DFT (r2SCAN) predicts that ordered Sc0.75Al0.25N (#215) (-1.5% uniaxial strain parallel to [110]) has a directional harmonic mean hole mass ⟨1/mh*⟩⁻¹ of 2.135 mₑ, a strain-induced change in total energy of 1.578 meV atom⁻¹ and a uniaxial stress σ (positive in tension) of -2.421 GPa. SevenNet-l3i5 (machine-learned potential) gives Al3As2Sb (#21) a K0 of 60 GPa. DFT (PBE) predicts that antifluorite K2Te (ε_biax = +1% in the (110) plane) has a volumetric mass density of 2.414 g/cm3, a mean distance to the closest neighbouring atom of 3.569 angstrom, a minimum first-shell distance around Te of 3.569 angstrom, a longest Te–X distance (X = first-shell neighbor) of 3.596 angstrom and an out-of-plane strain normal to (110) of -0.783 %. Experimentally, unstrained K2Te (fluorite, Fm-3m) has a density of 2.51 g/cm³ (X-ray). PET-OMat-S (machine-learned potential) gives B1 TiC (ε_biax = +1.5% in the (001) plane) (remark: without LO-TO splitting) a top zone-centre optical mode of 478 cm⁻¹. GLLB-SC gives InAl2PAs2 (#119) (at p = 1 GPa) a calculated energy band gap of 2.3 eV. DFT (PBE) gives Sc3Ni6Bi2Sb3 (Pmmn) a largest single-site spin moment (m_max) of 0.000 Bohr magnetons. PBE+D2 predicts that ordered MoSSe0.5Te0.5 (#156) (-1% uniaxial strain parallel to [0001]) (remark: doubtful: the gap is so narrow that the bands may be crossed or inverted) has a calculated energy band gap of 0.1 eV. DFT (LDA) predicts that a sheet of Hf2VS4Se2 has a net magnetic moment μ of 0.1 μ_B/atom. DFT (PBE) gives In4BP5 (#8) (ε_biax = -1% in the (001) plane) a directional harmonic mean hole mass ⟨1/mh*⟩⁻¹ of 0.123 mₑ, a strain-induced change in total energy of 1.781 meV atom⁻¹ and a ⟨σ∥⟩ (tension positive) of -1.201 GPa. PET-OMAD-S (machine-learned potential) predicts that TiSi (Cmmm) (-4.5% biaxial strain in the (001) plane) has a strain-induced change in total energy of 47.01 meV atom⁻¹ and a ⟨σ∥⟩ (tension positive) of -11.85 GPa. HSE06@PBE gives Li2SrSnS4 (I-42m) (+2.4% uniaxial strain along [100]) a calculated Eg^dir of 3.571 eV. In experiments on unstrained Li2SrSnS4 (I-42m), the band gap is 3.1 eV (powder, optical absorption edge). SevenNet-l3i5 (machine-learned potential) gives PtNi3GeSi3 (Pm) (+1.5% uniaxial strain along [100]) a volume of 13 Å³ per atom. DFT (r2SCAN) predicts that AlAg (#221) has a volumetric mass density of 6.857 g/cm3, a mean distance to the closest neighbouring atom of 2.768 angstrom, an a-axis length of 3.196 angstrom and an average Ag-site bond length (8 nearest neighbors) of 2.768 angstrom. PBEsol+D3 gives ordered Cd0.5Zn0.5S (#156) a θD from the mean sound velocity of 269.8 K. DFT (PBEsol) predicts that LaNi2Ge2 (I4/mmm) (+0.5% uniaxial strain along [001]) has a calculated energy band gap of 0.0 eV. In experiments on unstrained LaNi2Ge2 (I4/mmm), the band gap is 0 eV (a metal, no gap). DFT (PBEsol) predicts that InAlPAs (R3m) (+3% biaxial strain in the (0001) plane) has a strain-induced change in total energy of 18.25 meV atom⁻¹ and a ⟨σ∥⟩ (tension positive) of 3.887 GPa.